First-principles data

crystal; symmetry; case; method; remark; result; observed
MnFe2Ni; P4/mmm; -2% uniaxial strain along [001]; LDA; doubtful; average volume per atom 9.9 Å^3/atom; -
trigonal Al₃P₂As; P3m1; +0.8% biaxial strain in the (0001) plane; GFN1-xTB (tight binding); -; average volume per atom 21.7 Å^3/atom; -
monoclinic SnGe₂Si₂; Cm; -2% biaxial strain in the (100) plane; GFN1-xTB (tight binding); -; average volume per atom 24.1 Å^3/atom; -
NaCl-type ScSe; -; -; MACE-MPA-0 (machine-learned potential); -; "polycrystalline P-wave velocity 4.944 km s⁻¹; polycrystalline transverse sound velocity 2.755 km s⁻¹; elastic Debye temperature θ_D 334.6 K"; -
tetragonal BaIn₄Ge₃ (barium indium germanide); P4/mmm; -; LDA; -; theoretical energy gap 0.00 eV; -
rhombohedral Ti₄NbN₅ (titanium niobium nitride); R3̄m; -; GFN1-xTB (tight binding); -; lowest ω_opt(Γ) (< 0 if imaginary) 70.15 cm⁻¹; -
rutile TiO₂; -; -3% biaxial strain in the (001) plane; PBEsol; -; theoretical minimum direct energy gap 1.889 eV; unstrained TiO2 (rutile, P42/mnm): smallest direct gap 3.2 eV
ScV2N2Br; P-6m2; -; PET-OMat-S (machine-learned potential); -; lowest ω_opt(Γ) (< 0 if imaginary) 111.5 cm⁻¹; -
hexagonal Pd₆GeSi₂; P6̄; -1% uniaxial strain along [0001]; SCAN; -; average volume per atom 14.2 Å^3/atom; -
tetragonal Pb₃VO₅ (lead vanadium oxide); I4/mcm; -; PBEsol; -; "calculated density 8.753 g/cm³; mean nearest-neighbour distance 2.071 Å; lattice constant a 6.698 Å; lattice parameter c 12.73 Å; mean V-site bond distance (CN = 4) 1.728 Å"; -
Ga2InAs2Sb; Cm; -; PBE+D3; -; ΔE_f -0.26 eV atom⁻¹; -
trigonal TiSiC₂; P3m1; -; LDA; without LO-TO splitting; top zone-centre optical mode 837 cm⁻¹; -
orthorhombic TiNb₃O₈ (titanium niobium oxide); Immm; -2% biaxial strain in the (001) plane; r²SCAN+rVV10; -; electronic density of states near the Fermi level (within about 0.4 eV) 0.294 states/eV per atom; -
tetragonal Ba₂SnTiO₆ (barium tin titanium oxide); P4/mmm; -; rigid-ion Morse (force field); -; average volume per atom 13.4 Å^3/atom; -
Ga2AlAs3; P3m1; -; MACE-MPA-0 (machine-learned potential); -; average volume per atom 23.5 Å^3/atom; -
trigonal GaCI; P3̄m1; -; LDA; -; ΔE_f 0.20 eV atom⁻¹; -
monoclinic GaAlN₂ (gallium aluminum nitride); Pm; +1.5% biaxial strain in the (100) plane, other dimensions held; PBEsol; -; "mean nearest-neighbour distance 2.067 Å; shortest bond length from Ga to its first coordination sphere 2.086 Å; distance from Ga to its farthest first-shell neighbor 2.132 Å"; -
orthorhombic V₂ZrHfSi₂Ge₂; Pmm2; -0.75% uniaxial strain along [001]; PET-OMAD-S (machine-learned potential); -; average volume per atom 15.9 Å^3/atom; -
hexagonal Co₃Ti₃GeSi₂; P6̄; -; MACE-MPA-0 (machine-learned potential); -; ΔE_f -0.73 eV atom⁻¹; -
monoclinic Mg₂CdZnO₄ (magnesium cadmium zinc oxide); C2/m; +1% biaxial strain in the (100) plane; r2SCAN; -; theoretical energy gap 1.33 eV; -
orthorhombic HgCdSTe; Pmm2; +1% biaxial strain in the (001) plane; Stillinger-Weber (force field); -; "E(ε) − E(0) 1.080 meV atom⁻¹; direction-averaged in-plane stress σ_ip (positive for tension) 0.598 GPa"; -
trigonal WTaS₂Se₂; P3m1; -0.75% biaxial strain in the (0001) plane; r²SCAN+rVV10; -; "lattice constant a 3.286 Å; lattice parameter c 12.75 Å; calculated density 8.174 g/cm³; mean nearest-neighbour distance 2.473 Å; shortest bond length from W to its first coordination sphere 2.424 Å; distance from W to its farthest first-shell neighbor 2.535 Å"; -
rhombohedral Be₅Hg₂S₆Te; R3m; -; PBEsol; -; average volume per atom 18.1 Å^3/atom; -
orthorhombic SnSiO₄; Pnc2; -; rigid-ion Morse (force field); -; average volume per atom 10.5 Å^3/atom; -
monoclinic CoSb₂; P2₁/c; +1% uniaxial strain along [100]; PET-MAD-S 1.6 (machine-learned potential); -; average volume per atom 20.2 Å^3/atom; -
trigonal Al₂GaPAs₂; P3m1; -0.5% uniaxial strain along [0001]; PBE; -; "E(ε) − E(0) 0.230 meV atom⁻¹; stress along the uniaxial loading direction (positive for tension) -0.642 GPa"; -
trigonal W₄S₇Se; P3m1; +1.6% biaxial strain in the (0001) plane; PBE+D3(BJ); -; "lattice constant a 3.220 Å; lattice parameter c 24.32 Å; calculated density 7.901 g/cm³; mean nearest-neighbour distance 2.429 Å; shortest bond length from W to its first coordination sphere 2.413 Å; distance from W to its farthest first-shell neighbor 2.530 Å"; -
ZnCdPbO3; P4mm; -; LDA; -; electronic density of states near the Fermi level (within about 0.4 eV) 0.066 states/eV per atom; -
tetragonal FeSi₂ (iron silicide); P4/mmm; +0.75% uniaxial strain along [100]; PET-OMat-S (machine-learned potential); without LO-TO splitting; top zone-centre optical mode 531 cm⁻¹; -
tetragonal LiLaZn₄Ge₄ (lithium lanthanum zinc germanide); P4mm; -; PBEsol; -; ΔE_f -0.29 eV atom⁻¹; -
orthorhombic Ni₂CuSn intermetallic; Amm2; -; PBEsol; -; average volume per atom 12.8 Å^3/atom; Ni2CuSn (Fm-3m): volume 13.05 Å³/atom (diffraction)
Cd2SeS; P-4m2; +2% uniaxial strain along [100], other dimensions held; PBEsol; -; "mean nearest-neighbour distance 2.577 Å; shortest bond length from Cd to its first coordination sphere 2.553 Å; distance from Cd to its farthest first-shell neighbor 2.643 Å"; -